Calculated properties

- ZrRuSi in No. 189, at 3 GPa: DFT (PBEsol) lattice parameter a 6.617 Å, length of lattice vector c 3.648 Å, density 7.935 g/cm³, average nearest-neighbor distance ⟨d$_{NN}$⟩ 2.551 Å; vs experiment: ZrRuSi (P-62m) at ambient pressure: a = 6.684, c = 3.672 Å (diffraction)
- Nb$_2$AsP in No. 44, +2% biaxial strain in the (001) plane: PET-OMAD-S (machine-learned potential) (remark: without LO-TO splitting) highest Γ-point phonon frequency 351 cm^-1
- zinc chromite in No. 141: DFT (PBE) harmonic mean of the directional hole effective masses 2.453 m_0, maximum spin magnetic moment on a single atom 2.743 μ_B
- alpha-sodium aluminate, +1% uniaxial strain along [1-100]: DFT (PBE) (remark: doubtful) harmonic mean of the directional hole effective masses 2.356 m_0
- LaCo2As2 in I4/mmm, -1.5% biaxial strain in the (001) plane: DFT (PBEsol) out-of-plane strain ε$_⊥$ for the (001) orientation 3.320 %
- NiAs-type manganese antimonide in No. 194: DFT (PBEsol) net magnetic moment μ 1.59 μB/atom; vs experiment: saturation moment per atom = 1.75 μB
- MnCoNi$_2$ in No. 47, +0.75% uniaxial strain along [010]: DFT-LDA net magnetic moment μ 1.36 μB/atom
- Zn$_2$Sn$_2$P$_3$As in No. 5, -1% biaxial strain in the (010) plane: DFT (PBEsol) average volume per atom 22.7 Å³/atom
- Pb$_2$GeSn in No. 25: PET-MAD-S 1.6 (machine-learned potential) VRH shear modulus G 16.80 GPa, polycrystalline Young's modulus (Hill) 44.30 GPa, isotropic Poisson ratio (VRH) 0.318, polycrystalline longitudinal elastic wave velocity v$_l$ 2.967 km s⁻¹, S-wave velocity of the polycrystalline material 1.533 km s⁻¹, Debye characteristic temperature from elastic data 155.9 K
- GaAlSb$_2$ in No. 8, +1.5% uniaxial strain along [010]: r2SCAN meta-GGA lattice parameter a 14.42 Å, length of lattice vector b 4.426 Å, length of lattice vector c 12.22 Å, density 4.797 g/cm³, average nearest-neighbor distance ⟨d$_{NN}$⟩ 2.665 Å, shortest Ga–neighbor distance in the first coordination shell 2.658 Å
- In3Ga2AlP6 in C2: PET-OMat-S (machine-learned potential) bulk modulus B$_0$ 68 GPa
- Ca$_2$HfMnBi$_4$ in No. 115: DFT (PBEsol) lattice parameter a 4.408 Å, length of lattice vector c 11.07 Å, density 8.873 g/cm³, average nearest-neighbor distance ⟨d$_{NN}$⟩ 3.052 Å, shortest Mn–neighbor distance in the first coordination shell 2.896 Å, longest Mn bond length in the first coordination shell 3.117 Å
- antiperovskite Sr$_3$NSb in No. 221: r2SCAN meta-GGA average volume per atom 28.0 Å³/atom
- Y$_3$AlSi$_6$N$_8$O$_6$ in No. 8: DFT (PBEsol) calculated band gap 2.35 eV
- InAlSeTe in No. 156: rev-vdW-DF2 harmonic mean of the directional hole effective masses 0.325 m_0
- In$_2$TeSe in No. 160: r2SCAN+D3(BJ) (remark: doubtful: it includes the strain energy of another functional's geometry) enthalpy of formation -0.54 eV per atom
- Cs$_2$MoLiF$_6$ in No. 225: HSE06 hybrid DFT net magnetic moment μ 0.30 μB/atom
- simple cubic antimony: r2SCAN+rVV10 average volume per atom 29.1 Å³/atom; vs experiment: volume = 31.55 Å³/atom (diffraction)
- AlVRe$_2$ in No. 216, +1.5% uniaxial strain along [001]: DFT (PBEsol) density 13.31 g/cm³, average nearest-neighbor distance ⟨d$_{NN}$⟩ 2.633 Å, shortest Al–neighbor distance in the first coordination shell 2.633 Å, longest Al bond length in the first coordination shell 2.633 Å, ⟨ε$_⊥$⟩ -0.637 %
- arsenic trisulfide, sheet, -1% uniaxial strain in its plane, at right angles to a shortest lattice vector: PBE+D3(BJ) IP 5.56 eV
- MnReS$_4$ in No. 2, -2.25% uniaxial strain along [001]: DFT (PBE) calculated direct gap E$_g$,dir 0.754 eV
- VTiCN in No. 123, +1% uniaxial strain along [001]: DFT (PBE) near-Fermi-level density of states (DOS, window half-width ≈ 0.2 eV) 0.540 states/eV per atom, mean Fermi velocity ⟨v$_F$⟩ 4.859 10⁵ m/s
- ZrCrN2 in P-3m1, on the lattice of ZrMoN2: HSEsol net magnetic moment μ 0.66 μB/atom
- hafnium nitride in No. 225, on the lattice of InN: PW91 (remark: without LO-TO splitting) highest Γ-point phonon frequency 379 cm^-1